Computed values

Q: What does r²SCAN+rVV10 give for MgCd2S2Se [Imm2]?
A: The theoretical energy band gap is 1.90 eV.

Task: estimate the HSE06 hybrid DFT result for rhombohedral W4Ti [R-3m, #166].
Answer: elastic stiffness c33 391.2 GPa, elastic stiffness c44 132.1 GPa, polycrystalline Poisson's ratio ν (Hill average) 0.327, longitudinal wave speed cL in a polycrystal 5.074 km s⁻¹, transverse elastic wave velocity in the polycrystal 2.575 km s⁻¹ and Debye temperature derived from elastic moduli 342.9 K

Task: estimate the DFT-LDA result for Cu2Sb-type MnAlGe [P4/nmm] (+1% biaxial strain in the (110) plane).
Answer: N(E) within ~0.2 eV of EF 0.557 states/eV per atom, spin polarization around the Fermi energy -17.70 %, largest local spin magnetic moment μ_spin 2.138 μ_B, E_strain 2.142 meV atom⁻¹ and half-trace of the in-plane stress tensor (compression negative) 2.780 GPa
Experimentally, unstrained MnAlGe (P4/nmm) has an ordered moment of 1.4 μB (powder, for Mn, neutron diffraction).

Q: What does r²SCAN+D3(BJ) give for rhombohedral ordered Hg0.2Zn0.8S0.2Te0.8 [R3m, #160] (remark: doubtful: the gap is so narrow that the bands may be inverted)?
A: The orientationally averaged effective hole mass (harmonic average) is 0.176 m0.

Q: What does DFT (PBEsol) give for Ti2Ru3AgAl2 [I-4m2]?
A: The lowest q = 0 optical phonon frequency ν_opt (minus sign if imaginary) is 131.3 cm⁻¹, the phonon-limited in-plane resistivity ρab at 300 K is 23.27 μΩ cm, the ρph(300 K) along c is 59.07 μΩ cm, the electron-phonon coupling strength λ is 0.229 and the average distance an electron travels between collisions at 300 K is 7.119 nm.

Q: What does PET-OMat-S+D3(BJ) (machine-learned potential) give for rhombohedral ZnSiS3 [R-3, #148]?
A: The volume per atom is 17.6 Å^3/atom.

Task: estimate the BLYP result for trigonal TlAgGeBr6 [P312, #149] (remark: without LO-TO splitting).
Answer: maximum zone-center phonon frequency (no LO-TO splitting) 169 cm⁻¹

Q: What does r2SCAN meta-GGA give for BaCuIn5 [P4/mmm]?
A: The N(E) within ~0.2 eV of EF is 0.484 states/eV per atom.